Simulation summary

Formula & Symmetry & System & Method & Remark & Result & observed \\
\hline
AuRhNb$_{6}$ & Pm$\bar{3}$ & - & r2SCAN & - & average DOS within approximately ±0.2 eV of the Fermi level 0.940 states/eV per atom & - \\
Ni$_{2}$B & I4/mcm & - & r2SCAN & - & average volume per atom 8.5 Å³/atom & volume = 8.82 Å³/atom (diffraction) \\
PdRuAs & P4/nmm & - & SOGGA11 & - & bulk modulus K 142 GPa & - \\
TlHSe & Pm & - & r2SCAN+rVV10 & - & frequency of the lowest Γ-point optical mode (negative values denote imaginary frequencies) 46.93 cm^-1 & - \\
HfZr2NbN4 & P3m1 & - & r2SCAN & - & phonon-limited basal-plane resistivity at room temperature 125.5 μΩ-cm; c-axis electron-phonon resistivity at room temperature 22.80 μΩ-cm; electron-phonon coupling strength λ 0.701; average distance an electron travels between collisions at room temperature 3.593 nm & - \\
CsPN$_{2}$ & Fd$\bar{3}$m & - & MACE-MPA-0 (machine-learned potential) & - & average volume per atom 14.4 Å³/atom & - \\
VZrHfN$_{3}$ & P3m1 & - & PET-OMat-S (machine-learned potential) & not the ground state & VRH shear modulus G 131.6 GPa; Hill-averaged Young's modulus 332.2 GPa; C11 384.4 GPa; C12 139.7 GPa; C13 165.3 GPa; C33 384.6 GPa & - \\
BiKSe$_{2}$ & R3m & at p = 3 GPa & r2SCAN & - & unit-cell parameter a 4.160 Å; lattice parameter c 22.95 Å; mass density 5.880 g cm⁻³; average nearest-neighbor distance 2.996 Å & - \\
orthorhombic NiGe & - & ε = +2% along [001], all other strain components zero & r2SCAN+rVV10 & - & average DOS within approximately ±0.2 eV of the Fermi level 0.322 states/eV per atom; elastic strain energy 3.101 meV per atom; σ$_{uniaxial}$ (tensile > 0) 3.668 GPa & - \\
wurtzite InN & - & - & GFN1-xTB (tight binding) & - & average volume per atom 17.4 Å³/atom & volume = 15.39 Å³/atom (diffraction) \\
Sc$_{4}$Se$_{3}$STe$_{2}$ & C2 & ε$_{biax}$ = -2% in the (010) plane & HSE03+SOC & - & calculated smallest direct gap 1.702 eV; elastic strain energy 8.635 meV per atom; average in-plane normal stress (+ tensile, − compressive) -2.682 GPa & - \\
L12 Al$_{3}$Zr & Pm$\bar{3}$m & at p = 6 GPa & EAM (force field) & without LO-TO splitting & ω$_{max}$(Γ) 300 cm^-1 & - \\
InPS$_{3}$Se & P1 & - & revTPSS & doubtful & average electron effective mass 0.35 m_e & - \\
ordered V$_{3}$Sn$_{0.5}$Ge$_{0.5}$ & Pm$\bar{3}$ & - & LDA & doubtful: it includes the strain energy of another functional's geometry & mixing energy relative to V$_{3}$Sn and V$_{3}$Ge in the Pm$\bar{3}$n structure 13.93 meV per atom & - \\
Ga$_{2}$AlK$_{3}$O$_{6}$ & C2/m & - & r2SCAN & - & frequency of the lowest Γ-point optical mode (negative values denote imaginary frequencies) 127.8 cm^-1; one-third of the trace of the high-frequency dielectric tensor 3.330; zero-frequency electronic refractive index (directional average) 1.825 & - \\
L21 AlNi$_{2}$Ta & - & ε$_{biax}$ = +1% in the (001) plane & EAM (force field) & - & frequency of the lowest Γ-point optical mode (negative values denote imaginary frequencies) 178.9 cm^-1 & - \\